Mo2Cr3Fe (R-3m) (-1.5% uniaxial strain along [11-20]) was studied in PET-OMat-S (machine-learned potential), where its lowest optical-branch frequency at the BZ center (negative for an imaginary mode) equals 129.2 cm^-1.

Within WC, W2InGaO8 (Imm2) (at 4.5 GPa) is found to have an average DOS within approximately ±0.4 eV of the Fermi level of 0.440 states/eV per atom.

KBa2BiO5 (Immm) (-3% biaxial strain in the (010) plane) was studied in r2SCAN+D3(BJ), where its mean electronic dielectric constant ε_∞ equals 3.886 and its mean long-wavelength refractive index equals 1.971.

Within MS2, ScTiSnN (P63mc) is found to have an average DOS within approximately ±0.2 eV of the Fermi level of 0.477 states/eV per atom.

Within LDA, CoPt2Ni2 (I4mm) is found to have an average DOS within approximately ±0.2 eV of the Fermi level of 1.413 states/eV per atom, a spin polarization near E_F of -53.39 % and a largest atomic spin magnetic moment of 1.760 Bohr magnetons.

Within BEEF-vdW, lithium gallium telluride (I4/mcm) (remark: without LO-TO splitting) is found to have an ω_max(Γ) of 320 cm^-1. In experiments on LiGaTe2 (I-42d), the highest zone-centre phonon is 340 cm⁻¹ (Raman and infrared spectra).

Pd3CuGa2 (P4/mmm) was studied in PBEsol, where its cell volume per atom equals 14 Å^3/atom.

Within Stillinger-Weber (force field), Hg3CdSe2Te2 (Pmm2) is found to have a compression modulus of 47 GPa.

Within PET-MAD-S 1.6 (machine-learned potential), V2Ru3Ir3 (P-6m2) is found to have a compression modulus of 255 GPa.

MgGa2SnN4 (Pmm2) was studied in r2SCAN (remark: without LO-TO splitting), where its ω_max(Γ) equals 696 cm^-1.

K2ThSb2 (P-3m1) was studied in PBEsol (remark: doubtful), where its orientationally averaged effective hole mass (harmonic average) equals 0.441 mₑ.

Within r2SCAN, B3PAsSb (P3m1) (+0.8% uniaxial strain along [0001]) is found to have a mean ε_trans of -0.084 %.

Within LDA, TlInSeCl6 (I-4) (-1.6% uniaxial strain along [001]) is found to have an energy difference ΔE with respect to the unstrained lattice of 0.467 meV atom⁻¹ and a σ (uniaxial, tension positive) of -0.385 GPa.

Zr2Hf2CoIrSi4 (C222) was studied in HSE06, where its ΔH_f equals -0.6 eV/atom.

Within WC, HfZrRh2Sb2 (R3m) is found to have an orientationally averaged effective hole mass (harmonic average) of 0.405 mₑ.

Within r2SCAN, CoPt2Al4 (R-3m) (+2.4% biaxial strain in the (0001) plane) (remark: without LO-TO splitting) is found to have an ω_max(Γ) of 351 cm^-1.